Simulation summary

- HfZrO₄ (hafnium zirconate) (P-4m2, No. 115), Bi replacing Zr, 1/4 substitution: PBE0@PBE calculated widest gap near the Fermi level 4.178 eV, calculated gap between filled and empty levels 1.616 eV, net spin moment of the cell 1 μB, largest spin moment on one atom 0.162 μB
- HfTaNbC₃ (Imm2, No. 44), (010) slab, 6.7 Å thick film: PET-MAD-S 1.6 (machine-learned potential) surface energy 1.72 J/m2
- SnGeSb₄Te₂S₆ (Cm, No. 8): DFT-LDA formation energy -0.28 eV/atom
- WMo (Cmmm, No. 65), (010) slab, 9.0 Å thick film: GGA-PBE work function 4.69 eV
- α-stannous sulfide, (110) slab, 9.5 Å thick film: HSEsol calculated smallest direct gap 1.445 eV [measured: bulk SnS (orthorhombic, Pnma): smallest direct gap 1.3 eV]
- CdZnSSe (P3m1, No. 156), (11-20) slab, 4.0 Å thick film: HSE06@PBE calculated smallest direct gap 3.537 eV [measured: Cd0.5Zn0.5S0.5Se0.5 (wurtzite, P63mc): band gap 2.43 eV (film, 300 K, optical transmission)]
- In₃AlGaAs₅ (Cm, No. 8): r²SCAN (remark: doubtful: it includes the strain energy of another functional's geometry) formation energy -0.44 eV/atom
- B₄NP₃ (Pmm2, No. 25), neutral B self-interstitial, 32 atoms per supercell: GGA-PBEsol (remark: doubtful: the moment doesn't fit the electron count, so bands are partly filled on this k-mesh) net spin moment of the cell 0.879 μB, largest spin moment on one atom 0.222 μB
- Ge₅Si (Imm2, No. 44), (010) slab, H-passivated thin film, t = 6.1 Å: WC (remark: doubtful: it includes the strain energy of another functional's geometry) surface energy relative to the bulk and H2 molecules 0.247 J/m²
- t-tellurium, (10-11) slab, 11.6 Å thick film: r²SCAN work function 5.34 eV [measured: Te (P3121): work function 4.95 eV]
- RhIr₃O₈ (Cmmm, No. 65), Cl replacing O (site 2 of 3), 1/16 substitution: GGA-PBE density of states within about 0.4 eV of the Fermi level 0.490 states/eV per atom
- α-nickel sulphide: WC calculated band gap 0.00 eV [measured: band gap 0.15 eV (hexagonal NiAs-type, low-temperature phase, single crystal, optical reflectivity)]